| Compound | Symmetry | System | experimental value | Functional | Remark | Result |
|---|---|---|---|---|---|---|
| α-silicon nitride | - | - | optical gap 5.6 eV (powder, diffuse reflectance edge) | SCAN | - | computed maximum gap around the Fermi energy 5.326 eV; computed occupied-unoccupied gap 5.326 eV |
| Sr2H3I | P-3m1 | neutral I vacancy, 24-atom cell | - | PBE0 | doubtful: a missing or small moment may come from starting with too little spin, or none | computed maximum gap around the Fermi energy 1.057 eV; computed occupied-unoccupied gap 0.000 eV; net μ_spin per cell 0.000 Bohr magnetons; largest local magnetic moment (spin contribution) 0.000 Bohr magnetons |
| aluminium phosphate | I-4 | - | AlPO4 (phase not stated): optical gap 8.1 eV | BLYP | - | computed maximum gap around the Fermi energy 5.854 eV; computed occupied-unoccupied gap 5.854 eV |
| Pb3ZrTi2O9 | P4mm | neutral O vacancy (site 4 of 6), 30-atom cell | - | PBE | - | computed maximum gap around the Fermi energy 1.217 eV; computed occupied-unoccupied gap 0.097 eV |
| lithium indium oxide | I4_1/amd | - | optical gap 4.0 eV (from a Tauc plot, at an unstated temperature, by diffuse reflectance, on a powder) | AM05 | - | computed maximum gap around the Fermi energy 1.996 eV; computed occupied-unoccupied gap 1.996 eV |
| HfSn2SiO8 | Cmmm | substitutional Cl impurity at the O site (next to 1 Si), 1 in every 16 substituted | - | r2SCAN | - | computed maximum gap around the Fermi energy 1.853 eV; computed occupied-unoccupied gap 0.000 eV |
| boehmite (HAlO2) | Cmc2_1 | substitutional Si impurity at the Al site, doped with 12.5% silicon and biaxially strained by +0.8% in the (010) plane | - | r2SCAN+D3(BJ) | - | computed maximum gap around the Fermi energy 5.654 eV; computed occupied-unoccupied gap 0.000 eV |
| Ga3AlO6 | R3 | - | Al0.5Ga1.5O3 (alloy, monoclinic beta, C2/m): band gap 5.15 eV (film, XPS energy loss onset) | PBE | - | computed maximum gap around the Fermi energy 2.996 eV; computed occupied-unoccupied gap 2.996 eV |
| ScAl5N6 | R3 | substitutional C impurity at the N site (site 4 of 4), 1 in every 12 substituted | - | vdW-DF2 | - | computed maximum gap around the Fermi energy 2.995 eV; computed occupied-unoccupied gap 0.000 eV |
| W2Mo2S7Se | Cm | - | - | HSE03 | - | computed maximum gap around the Fermi energy 1.185 eV; computed occupied-unoccupied gap 1.185 eV |
| BiSbTe3 | - | ultrathin sheet | - | HSE06@PBE | - | computed maximum gap around the Fermi energy 1.191 eV; computed occupied-unoccupied gap 1.191 eV |
| Mg2Cd2Se3Te | P3m1 | - | - | HSEsol | - | computed maximum gap around the Fermi energy 1.694 eV; computed occupied-unoccupied gap 1.694 eV |